Calculated properties

Crystal  Space group  Case  Theory  Remark  Result  measured
AlCuHf$_2$  Amm2  -  r²SCAN+SOC  -  D(E) averaged from about 0.2 eV below to about 0.2 eV above E$_F$ 0.895 states/eV per atom; Fermi velocity averaged over the Fermi surface 3.130 10⁵ m/s  -
Cd$_6$SeTe$_5$  Cm  +2.25% (010) biaxial strain  hybrid DFT (HSE06)  -  calculated E$_g$ 1.14 eV  -
Al$_2$CaS$_4$  P-42m  -  DFT (LDA)  -  ΔH$_f$ -1.41 eV atom⁻¹  -
BeCdSeTe  Pmm2  -  PET-MAD-S 1.6 (machine-learned potential)  -  lowest zone-centre optic mode frequency (negative when imaginary) 67.87 cm-1  -
AgCuIn$_2$S$_4$  I-4  -  hybrid DFT (HSE06)  without LO-TO splitting  highest Γ-point phonon frequency 327 cm-1  -
Ag$_2$GeO$_6$Te  R3  -  DFT (r2SCAN)  -  harmonic mean of the directional hole effective masses 1.666 m_e  -
LaS$_2$  Pma2  -  mBEEF  -  cell volume per atom 23.2 A^3/atom  LaS2 (Pnma): volume = 22.93 Å³/atom (diffraction)
CdHgS$_7$Zn$_5$  R3m  -  DFT (r2SCAN)  -  a 3.895 Å; lattice constant c 67.74 Å; density 4.839 g/cc; average nearest-neighbor distance ⟨d$_{NN}$⟩ 2.356 Å  -
Al$_2$Cd$_2$Se$_6$Zn  P1  -  HISS  -  calculated E$_g$ 2.92 eV  -
NiY$_2$Zn  Fm-3m  -  optB88-vdW  -  cell volume per atom 20.3 A^3/atom  -
CaIr$_2$NbTi  I-4m2  -  DFT (r2SCAN)  -  room-temperature resistivity 25.7 micro-ohm cm  -
Ag2LaInSi  I4mm  -  optB88-vdW  -  D(E) averaged from about 0.2 eV below to about 0.2 eV above E$_F$ 0.393 states/eV per atom  -
Ba2VO4  I4/mmm  +2% biaxial strain in the (100) plane  MACE-MPA-0 (machine-learned potential)  -  lowest zone-centre optic mode frequency (negative when imaginary) 84.32 cm-1  -
BaRh2GaAs  I4mm  -0.5% biaxial strain in the (100) plane  DFT (PBEsol)  -  cell volume per atom 20.3 A^3/atom  -
MgSc2GeO6  P-3m1  +1.6% biaxial strain in the (0001) plane, other dimensions held  DFT (r2SCAN)  -  lowest zone-centre optic mode frequency (negative when imaginary) 55.94 cm-1  -
Mo$_3$Ta$_2$  I4/mmm  -  hybrid DFT (HSE06)  without LO-TO splitting  highest Γ-point phonon frequency 276 cm-1  -
CuRhScZr  F-43m  +2.25% biaxial strain parallel to (001), zero out-of-plane strain  hybrid DFT (HSE06)  -  D(E) averaged from about 0.2 eV below to about 0.2 eV above E$_F$ 0.585 states/eV per atom; Fermi velocity averaged over the Fermi surface 4.859 10⁵ m/s; energy difference ΔE with respect to the unstrained lattice 15.71 meV atom⁻¹; average in-plane stress (σ$_{xx}$ + σ$_{yy}$)/2 (tensile > 0) 6.219 GPa  -
A15 Fe  -  -1.2% (001) biaxial strain  DFT (r2SCAN)  -  cell volume per atom 11.8 A^3/atom  unstrained Fe (Im-3m): volume = 11.84 Å³/atom (diffraction)
AlAuTiZn  Pmmm  -  PET-OMat-S (machine-learned potential)  -  lowest zone-centre optic mode frequency (negative when imaginary) 84.49 cm-1  -
LiMgNaTe$_2$  P3m1  -  MS1  -  ΔH$_f$ -1.04 eV atom⁻¹  -
C$_4$Ti$_4$W  I4/m  -  hybrid DFT (HSE06)  -  D(E) averaged from about 0.2 eV below to about 0.2 eV above E$_F$ 0.323 states/eV per atom  -
Bi$_4$CdSb$_4$Se  R3m  lattice fixed to that of CdIn$_4$Sb$_4$Se  DFT (r2SCAN)  -  average nearest-neighbor distance ⟨d$_{NN}$⟩ 2.916 Å; mean Bi-site bond distance (CN = 4) 2.944 Å  -
Ag$_2$AlBSe$_4$  I-4  -  DFT (LDA)  -  ΔH$_f$ -0.30 eV atom⁻¹  -
AuBiOTe  P4/nmm  lattice fixed to that of AgBiOTe  DFT (PBEsol)  -  calculated E$_g$ 0.00 eV  -